Simulation summary

titanium hafnium tantalum selenide (TiHfTaSe6) in Cm was studied in r2SCAN+D3(BJ)+SOC, where its N(E) within ~0.2 eV of EF equals 0.397 states/eV per atom.

Within hybrid DFT (HSE06), the (0001) facet of VRu3 intermetallic in P6_3/mmc (thickness t = 6.3 Å) is found to have a N(E) within ~0.2 eV of EF of 0.744 states/eV per atom.

Within SCAN+rVV10, the (10-11) facet of platinum telluride (Pt3Te2) in R32 (thickness t = 14.1 Å) is found to have a N(E) within ~0.2 eV of EF of 0.406 states/eV per atom.

Within mBEEF, holmium titanium germanide (HoTiGe) in P4/nmm is found to have a N(E) within ~0.2 eV of EF of 2.217 states/eV per atom, a spin polarisation in the vicinity of the Fermi level of -64.40 % and a highest spin magnetic moment among all atomic sites of 3.647 Bohr magnetons. Experiment gives HoTiGe (P4/nmm) an ordered moment of 10 μB (for Ho, at 2 K, by neutron diffraction, on a powder).